Computed values

According to DFT (r2SCAN), Zr20Ru4Sb8F (space group Cm) (no spin) has a volume of 21 Å³ per atom.
At the r2SCAN+rVV10 level, X1-lanthanum monosilicate shows an elongation of the equilibrium shape of 1.082, a flatness of the equilibrium shape of 1.1, a share of the equilibrium shape on its main form of face of 23 %, a mean surface energy of the equilibrium shape of 1.08 J/m², a formation energy of a 5 nm particle of -3.525 eV per atom and a sphericity of the equilibrium shape of 0.92.
According to DD-RSH-CAM with spin-orbit coupling, La2O9Si3 (space group No. 176) has a calculated band gap of 8.2 eV.
According to r2SCAN+U, Sr2MnO4 (space group I4/mmm) has a bulk modulus of 138 GPa. In experiments on Sr2MnO4 (I4/mmm), the bulk modulus is 129 GPa (layered perovskite, quoted from earlier high-pressure experiment).
At the r2SCAN+rVV10 level, BiSb3Te6 (space group R3m) shows a density of 6.62 g/cm³, an energy above competing phases of -4 meV/atom and a cohesive energy of 2.74 eV/atom.
At the RPBE level, a (201)-oriented surface of scandium selenide (Sc3Se4) (space group No. 65) shows an adsorption energy of CO by RPBE of -0.50 eV.
At the r2SCAN+rVV10 level, black elemental phosphorus (space group No. 64) shows a calculated band gap of 0.0 eV. When P (Cmce) is measured, the band gap is 0.3 eV (A17).
According to r2SCAN+U+rVV10, 2H delafossite CoCuO2 has a shear modulus of 78 GPa and a Young's modulus of 209 GPa.
According to DFT (r2SCAN), barium vanadium oxide (Ba3V4O13) (space group No. 15) has a formation energy of -3.0 eV per atom.
According to r2SCAN+rVV10, monoclinic chromic bromide has a shear modulus of 13 GPa and a Young's modulus of 32 GPa.
According to DFT (r2SCAN), a (01-12)-oriented surface of Y2(CN2)3 (yttrium cyanamide) (space group No. 167) has a semilocal ionisation energy of 6.55 eV and a semilocal electron affinity of 2.15 eV.
According to DFT-PBEsol, hafnium ruthenium germanide (HfRuGe2) (space group No. 55) has a density of 11.12 g/cm³, an energy above competing phases of 2 meV/atom and a states at Fermi level of 0.41 per eV per atom.
According to the study of doping limits (r2SCAN, against HSE06's band edges), CdMgSeTe (space group No. 160) has a n-type doping limit below the conduction-band bottom of -0.23 eV and a p-type doping limit above the valence-band top of -0.40 eV.
At the r2SCAN+rVV10 level, mercury zinc telluride (HgZn3Te4) (space group No. 215) shows a formation energy of -0.4 eV per atom.
At the DFT (r2SCAN) level, intermetallic Ho2Al3 (space group No. 43) shows a bulk modulus of 77 GPa.
According to r2SCAN, against HSE06's band edges, a strontium-for-zirconium substitution in m-zirconium(IV) oxide has a defect's donor level, below the conduction-band bottom of 4.79 eV and a defect's deepest level, from the nearer band edge of 1.28 eV.